Computed values

Formula  observed  Method  Lowest Γ-point optical phonon frequency (r2SCAN, negative if imaginary) [1/cm]  r2SCAN maximum zone-center phonon frequency without the nonanalytic correction [1/cm]  Softest cell-doubling zone-boundary phonon in r2SCAN (imaginary frequencies given as negative) [1/cm]  Frequency of the leading phonon instability in r²SCAN (negative, 0 if no mode is unstable) [1/cm]  r²SCAN maximum phonon frequency ω_max [1/cm]  r2SCAN phonon frequency averaged over all modes [1/cm]
wolframite-type nickel molybdate  highest zone-centre phonon 852 cm⁻¹ (polycrystal, 295 K, Raman spectroscopy)  harmonic phonons (r2SCAN, with PBEsol+U's Born charges)  111  836  7  0  866  390